{"compound": "GaAlS2Se", "space_group": "Cm", "system": "-2.4% uniaxial strain along [010]", "method": "PET-OMAD-S (machine-learned potential)", "V/N [Å³/atom]": 22}
{"compound": "Nb2RuN", "space_group": "P-6m2", "method": "HSE06", "remark": "without LO-TO splitting", "maximum zone-center phonon frequency (no LO-TO splitting) [1/cm]": 534}
{"compound": "Rb3TlSi2Se6", "space_group": "P1", "method": "PBEsol", "mean high-frequency relative permittivity": 4.910, "zero-frequency electronic refractive index (directional average)": 2.216}
{"compound": "BaB2GeO6", "space_group": "R-3", "system": "-0.75% uniaxial strain along [0001]", "method": "r2SCAN", "static dielectric constant ε_0": 10}
{"compound": "1T-NbS2", "method": "BEEF-vdW", "V/N [Å³/atom]": 21}
{"compound": "Hf2NbZn", "space_group": "P4/mmm", "method": "HSE06", "density of states N(E) averaged over approximately E_F ± 0.2 eV [states/eV per atom]": 0.958, "average electron speed at the Fermi level [10⁵ m/s]": 3.896}
{"compound": "Ca2SrZr2O7", "space_group": "I4/mmm", "method": "PBEsol", "remark": "without LO-TO splitting", "maximum zone-center phonon frequency (no LO-TO splitting) [1/cm]": 743}
{"compound": "MgY2Li", "space_group": "P4mm", "method": "AM05", "V/N [Å³/atom]": 26}
{"compound": "In4PAs2Sb", "space_group": "R3m", "method": "PET-OMat-S (machine-learned potential)", "elastic modulus C44 [GPa]": 20.19, "VRH Poisson's ratio": 0.288, "calculated Vickers hardness (empirical relation) [GPa]": 3.376, "polycrystalline longitudinal sound velocity [km s⁻¹]": 3.806, "polycrystalline shear wave velocity [km s⁻¹]": 2.076, "Θ_D (elastic) [K]": 220.7}
{"compound": "Ag2ICl", "space_group": "P4/mmm", "method": "GFN1-xTB (tight binding)", "V/N [Å³/atom]": 26}
{"compound": "SiGe", "space_group": "P63mc", "method": "HSE06", "theoretical density [g/cc]": 3.914, "mean nearest-neighbour distance [Å]": 2.400, "a-axis lattice constant [Å]": 3.921, "c lattice constant [Å]": 19.25, "mean Ge-site bond distance (CN = 4) [Å]": 2.403}
{"compound": "YBO2S", "space_group": "Cmc21", "method": "r2SCAN", "formation energy [eV/atom]": -2.8}
{"compound": "LiH", "space_group": "Fm-3m", "method": "LDA", "bulk modulus B [GPa]": 41, "measured": "bulk modulus 33.8 GPa (polycrystal, 298 K, isothermal, 6Li isotope, Murnaghan fit, static compression)"}
{"compound": "Ta4Pt3", "space_group": "P6/mmm", "method": "PET-OMat-S (machine-learned potential)", "bulk modulus B [GPa]": 233}
{"compound": "Zr2AuC", "space_group": "R-3m", "method": "HSE06", "computed band-gap energy [eV]": 0.0}
{"compound": "NbO", "space_group": "Pm-3m", "system": "+1% biaxial strain in the (110) plane", "method": "PBEsol", "density of states N(E) averaged over approximately E_F ± 0.2 eV [states/eV per atom]": 0.384, "strain energy per atom [meV per atom]": 3.729, "average of the two in-plane principal stresses (tension taken as positive) [GPa]": 4.812}
{"compound": "TiCo2ZnGe2", "space_group": "P-3m1", "method": "r2SCAN", "density of states N(E) averaged over approximately E_F ± 0.2 eV [states/eV per atom]": 0.648, "ħω_p (directional average) [eV]": 3.447, "Drude plasma frequency for light polarized in the basal plane [eV]": 3.319, "ħω_p,c [eV]": 3.690, "orientationally averaged ρλ figure of merit [10⁻¹⁶ Ω m²]": 14.22, "in-plane ρλ product [10⁻¹⁶ Ω m²]": 15.81}
{"compound": "Ti8PbGe3", "space_group": "Imm2", "method": "MACE-MPA-0 (machine-learned potential)", "bulk modulus B [GPa]": 149}
{"compound": "CaLaAl2Si2", "space_group": "P-3m1", "method": "HSE06", "V/N [Å³/atom]": 23}
{"compound": "Sr2Ge", "space_group": "Fm-3m", "method": "HLE16", "harmonic average of the effective mass of holes over crystal directions [m_e]": 0.811}
{"compound": "Hf4MoPd", "space_group": "P4/mmm", "method": "MACE-MPA-0 (machine-learned potential)", "bulk modulus B [GPa]": 133}
{"compound": "wurtzite ZnSe", "space_group": "P63mc", "system": "-3% biaxial strain in the (10-10) plane", "method": "PBEsol", "remark": "without LO-TO splitting", "maximum zone-center phonon frequency (no LO-TO splitting) [1/cm]": 235, "measured": "unstrained ZnSe (zinc blende, F-43m): highest zone-centre phonon 205 cm⁻¹ (powder, 300 K, Raman scattering)"}
{"compound": "Be2SeTe", "space_group": "I-42d", "system": "+2.25% biaxial strain in the (100) plane", "method": "PBEsol", "V/N [Å³/atom]": 20}
{"compound": "MgNa2SnSSe3", "space_group": "Cm", "system": "on the lattice of MgAg2SnSSe3", "method": "r2SCAN", "computed lowest direct band-gap energy E_dir [eV]": 1.919}